compound	symmetry	case	method	remark	result	lab value
Li2SrSnS4	I-42m	uniaxially strained by +2.4% along [100], zero transverse strain	GGA-PBEsol	-	static k value 11.2	-
Hg6S2SeTe3	Cm	-	DFT-LDA	-	theoretical density 8.100 g/cc; average nearest-neighbour interatomic distance 2.616 Å; unit cell dimension a 16.17 Å; unit-cell edge length b 4.375 Å; length of lattice vector c 10.41 Å; β (conventional cell) 105.7 deg	-
BaZnAsF	P4/nmm	same cell size and shape as BaZnPF	LAK	-	hole effective mass (harmonic mean over directions) 0.455 m₀	-
stishovite (SiO2)	P42/mnm	at 4 GPa	non-SCC DFTB (tight binding)	-	mean atomic volume 7.4 Å³ per atom	SiO2 (P42/mnm) at ambient pressure: volume = 7.75 Å³/atom (diffraction)
AgZn	P4/mmm	-	PET-MAD-S 1.6 (machine-learned potential)	-	mean atomic volume 15.6 Å³ per atom	AgZn (Pm-3m): volume = 15.72 Å³/atom (diffraction)
YFe4Ni3O12	Im-3	-	PBE+U	-	unit cell dimension a 7.460 Å	-
Hf3CN2	P-3m1	uniaxial strain ∥ [0001]: +2%	DFT-LDA	-	density of states within about 0.2 eV of the Fermi energy 0.265 states/eV per atom; strain energy 5.283 meV per atom; uniaxial stress σ (positive in tension) 7.736 GPa	-
HfSnS4	Cmmm	uniaxial strain ∥ [100]: -1.5%	GGA-PBEsol	-	mean atomic volume 22.3 Å³ per atom	-
eta2-AlCu	C2/m	uniaxially strained by +1.6% along [100], zero transverse strain	DFT-LDA	-	density of states within about 0.2 eV of the Fermi energy 0.205 states/eV per atom	-
Ba2SrTi3O9	Pm	biaxially strained by -1.2% in the (001) plane	r²SCAN	-	unit cell dimension a 3.947 Å; unit-cell edge length b 3.909 Å; length of lattice vector c 12.20 Å; theoretical density 5.734 g/cc; average nearest-neighbour interatomic distance 2.078 Å; minimum first-shell coordination distance d_min of Ba 2.781 Å	-
MgCdZn2O4	P3m1	-	GGA-PBE	doubtful: it includes the strain energy of another functional's geometry	formation energy from the elements -1.65 eV per atom	-
Sc3In2N5	R-3m	uniaxial strain ∥ [0001]: +2%	vdW-DF-C09	-	computed band gap E_g 0.54 eV	-
TaSe2	-	sheet	PET-OMat-S (machine-learned potential)	-	lowest zone-center optical phonon frequency (negative if imaginary) 135.8 1/cm	-
TiC	Fm-3m	same cell size and shape as VC	MACE-MPA-0 (machine-learned potential)	-	Hill shear modulus 266.5 GPa; E_Hill 661.2 GPa; elastic stiffness c11 936.4 GPa; elastic stiffness c12 169.5 GPa; elastic stiffness c44 208.1 GPa; ν_H 0.241	unstrained TiC (Fm-3m): shear modulus = 186 GPa (single crystal, 298 K, carbon-deficient, C/Ti 0.91), Young's modulus = 460 GPa (sound velocity), C11 = 500 GPa, C44 = 175 GPa, Poisson's ratio = 0.19 (bulk value); unstrained TiC (cubic, Fm-3m): C12 = 113 GPa (single crystal, 298 K)
Ga2AlPAs2	I-4m2	-0.75% uniaxial strain along [100]	GFN1-xTB (tight binding)	-	strain energy 0.352 meV per atom; uniaxial stress σ (positive in tension) -0.667 GPa	-
Y2Sc2GaN5	I4/mmm	-	GGA-PBE	-	mean atomic volume 12.7 Å³ per atom	-
V2Cr3CP3	P63/mcm	-	GGA-PBE	-	net magnetization 0.00 μ_B/atom	-
Li2SrTaNbO7	I4mm	-	GGA-PBEsol	-	energy relative to the P4/mmm ordering -0.106 meV per atom	-
WMoSe2Te2	Cm	uniaxial strain ∥ [010]: -2.4%	DFT-LDA	doubtful	hole effective mass (harmonic mean over directions) 1.798 m₀	-
4H-SiC	P6_3mc	under 3 GPa pressure	MACE-MPA-0 (machine-learned potential)	-	mean atomic volume 10.4 Å³ per atom	SiC (R3m) at ambient pressure: volume = 10.36 Å³/atom (diffraction)
half-Heusler MgNiBi	-	-	GGA-PBEsol	-	unit cell dimension a 6.173 Å; theoretical density 8.245 g/cc; average nearest-neighbour interatomic distance 2.673 Å	a = 6.166 Å (cubic fluorite-like)
cubic GaN	-	-	PET-OMAD-S (machine-learned potential)	-	K_0 180 GPa	GaN (hexagonal, P63mc): bulk modulus = 188 GPa
CdZnS2	P3m1	same cell size and shape as CdZnSe2	GGA-PBEsol	-	K_0 34 GPa	-
face-centered cubic Co	-	-	GGA-PBEsol	-	net magnetization 1.63 μ_B/atom	saturation moment per atom = 1.7 μB (close-packed cubic)
ZrTa2C3	P-3m1	biaxially strained by +2.4% in the (0001) plane	PET-OMat-S (machine-learned potential)	-	strain energy 21.78 meV per atom; mean in-plane stress σ_∥ (positive = tensile) 12.02 GPa	-
cubic Sr2MgWO6	-	-	PET-MAD-S 1.6 (machine-learned potential)	-	mean atomic volume 12.4 Å³ per atom	-
Zr6CN5	P-3m1	-	GGA-PBE	-	density of states within about 0.4 eV of the Fermi energy 0.309 states/eV per atom	-
AuCl	-	two-dimensional crystal, isotropic in-plane strain of +1%	HSE	-	electron affinity (EA) 3.06 eV	-
Ca2TiZrO6	P4/mcc	-	r²SCAN	doubtful: it includes the strain energy of another functional's geometry	formation energy from the elements -3.46 eV per atom	-
CrPCl	-	two-dimensional crystal, +3% in-plane uniaxial strain perpendicular to the shortest lattice vector, other dimensions fixed	GGA-PBEsol	doubtful	ionization potential 6.12 eV	-
Ge3CO8	C2	same cell size and shape as Si3CO8	GGA-PBEsol	-	computed smallest direct gap 3.383 eV	-
TiTaCu2	Pmmm	-	GGA-PBEsol	-	mean atomic volume 14.1 Å³ per atom	-